compound, space group, case, method, result, expt.
TiHfCSi, "Pmc21, #26", -, DFT-PBE, lattice parameter a 3.332 Å; unit cell dimension b 4.812 Å; lattice constant c 6.645 Å; calculated density 8.308 g/cm3; ⟨d_NN⟩ 2.250 Å; closest atom–atom distance 2.076 Å, -
Ga3In3As5Sb, "P3m1, #156", -, DFT (r2SCAN), lattice parameter a 4.215 Å; lattice constant c 20.81 Å, -
SnSi2Ge3, "P3m1, #156", "substitutional iron on the tin site, 1 out of 4", DFT-PBEsol, lattice parameter a 3.959 Å; lattice constant c 9.990 Å; average bond length at the dopant site (4 nearest neighbors) 2.295 Å; volume change per atom -4.022 %, -
Pt2Si, "Fmmm, #69", "substitutional nickel on the platinum site, doped at 1 in 16, biaxially strained by +1.2% in the (110) plane", DFT-PBEsol, lattice parameter a 5.485 Å; unit cell dimension b 5.622 Å; lattice constant c 6.022 Å; average bond length at the dopant site (10 nearest neighbors) 2.668 Å; volume change per atom -0.628 %, -
hexagonal WC, -, -, DFT-PBE, lattice parameter a 2.920 Å; lattice constant c 2.846 Å, "a = 2.906, c = 2.839 Å (α, hexagonal)"
GaNaSSe, "P3m1, #156", -, DFT-PBE, lattice parameter a 3.730 Å; lattice constant c 6.869 Å; calculated density 4.087 g/cm3; ⟨d_NN⟩ 2.649 Å; mean bond length at the Na site for 8-fold coordination 3.075 Å, -
GeSi2O6, "C2, #5", -, DFT-PBEsol, lattice parameter a 8.665 Å; unit cell dimension b 4.931 Å; lattice constant c 5.511 Å; calculated density 3.171 g/cm3; ⟨d_NN⟩ 1.639 Å; mean bond length at the Ge site for 4-fold coordination 1.741 Å, -
Ge3Si, "P3m1, #156", "substitutional arsenic on the silicon site (site 3 of 3), 1 out of 9", DFT-PBE, lattice parameter a 4.019 Å; lattice constant c 19.89 Å; average bond length at the dopant site (4 nearest neighbors) 2.550 Å; volume change per atom 1.001 %, -
A-type La2O3, -, -, DFT-PBEsol, lattice parameter a 3.910 Å; lattice constant c 6.044 Å, "a = 3.937, c = 6.13 Å (hexagonal)"
AuBe5-type Cu5Zr, -, -, DFT-PBEsol, lattice parameter a 6.798 Å, a = 6.87 Å
PbS2, "I4/mcm, #140", -, DFT-PBEsol, lattice parameter a 6.064 Å; lattice constant c 7.462 Å, -
CdHfO3, R32, -, DFT-PBE, lattice parameter a 5.628 Å; lattice constant c 14.79 Å, -
MoW2Si6, "Immm, #71", -, DFT-PBE, lattice parameter a 3.225 Å; unit cell dimension b 7.868 Å; lattice constant c 9.682 Å; calculated density 8.545 g/cm3; ⟨d_NN⟩ 2.608 Å; closest atom–atom distance 2.597 Å, -
Al6AsP2Sb3, "Cm, #8", -, DFT-PBE, lattice parameter a 7.215 Å; unit cell dimension b 12.52 Å; lattice constant c 7.244 Å, -
hexagonal Pd2Si, -, -, DFT-PBE, lattice parameter a 6.535 Å; lattice constant c 3.516 Å; calculated density 9.229 g/cm3; ⟨d_NN⟩ 2.485 Å; closest atom–atom distance 2.434 Å, "a = 6.496, c = 3.433 Å (Fe2P type), density 9.589 g/cm³ (Fe2P type, X-ray density)"
ZrTiHf2C2N2, P4/mmm, -, DFT (r2SCAN), lattice parameter a 3.222 Å; lattice constant c 9.026 Å, -